{"formula": "NiSi", "sg": "Pmmn", "xc": "MACE-MPA-0 (machine-learned potential)", "remark": "doubtful: it relaxed to a cell whose proportions differ from the given one's by over 8%", "volume [Å³/atom]": 11.5, "observed": "NiSi (Pnma): volume = 12.09 Å³/atom (diffraction)"}
{"formula": "C4H9P7", "sg": "P21/m", "xc": "DFT-LDA", "density of states within about 0.4 eV of the Fermi level [states/eV per atom]": 0.086}
{"formula": "CuZrF6", "sg": "P-1", "xc": "GGA-PBEsol", "lattice constant a [Å]": 5.478, "lattice constant b [Å]": 5.480, "lattice constant c [Å]": 5.600, "density [g/cm³]": 3.703, "mean distance to the nearest neighbour [Å]": 2.002}
{"formula": "PdIn₂Br₄Cl₂", "sg": "I4/mmm", "case": "-1% strain applied along the [001] axis", "xc": "HSE", "computed band gap [eV]": 0.84}
{"formula": "Li₇Mn₅O₁₂", "sg": "P2/m", "xc": "HSE", "density of states within about 0.4 eV of the Fermi level [states/eV per atom]": 0.079, "spin polarisation near the Fermi level [%]": -100, "largest spin moment on one atom [μB]": 2.267}
{"formula": "CoPt₃Ni₃", "sg": "Imm2", "xc": "PBEsol+DMFT", "largest lasting moment of a d shell in the paramagnet [μB]": 1.403, "largest instantaneous moment of a d shell [μB]": 1.832, "mass enhancement of the quasiparticles": 2.374}
{"formula": "FePt₆Pd", "sg": "Pmm2", "case": "cell parameters taken from FeCo₆Pd", "xc": "HISS", "magnetic moment [μB/atom]": 0.81}
{"formula": "Ti4VGe3", "sg": "I4/mcm", "case": "-2.4% uniaxial strain along [110]", "xc": "r²SCAN", "volume [Å³/atom]": 15.2}
{"formula": "Rb₂TlBr₃", "sg": "Immm", "xc": "GGA-PBEsol", "volume [Å³/atom]": 38.3}
{"formula": "NaSrCoH₆", "sg": "F4̄3m", "xc": "r²SCAN", "formation energy [eV/atom]": -0.48}
{"formula": "Na₂MnI₆", "sg": "Fm3̄m", "xc": "optB86b-vdW", "remark": "doubtful: it includes the strain energy of another functional's geometry", "formation energy [eV/atom]": -0.93}
{"formula": "MgGeZnSe3", "sg": "P3m1", "xc": "HSE", "computed band gap [eV]": 0.55}
{"formula": "Sc₅Co₄Sn", "sg": "P4/mmm", "xc": "GGA-PBEsol", "remark": "without LO-TO splitting", "highest zone-center phonon [cm-1]": 312}
{"formula": "AgCu₇", "sg": "P2/m", "xc": "BEEF-vdW", "remark": "doubtful: it includes the strain energy of another functional's geometry", "formation energy [eV/atom]": 0.09}
{"formula": "NaBaZnBi", "sg": "F4̄3m", "xc": "GGA-PBEsol", "formation energy [eV/atom]": -0.40}
{"formula": "Zn₃Sn₃S₄Se₂", "sg": "C2/m", "xc": "GGA-PBEsol", "density of states within about 0.4 eV of the Fermi level [states/eV per atom]": 0.142}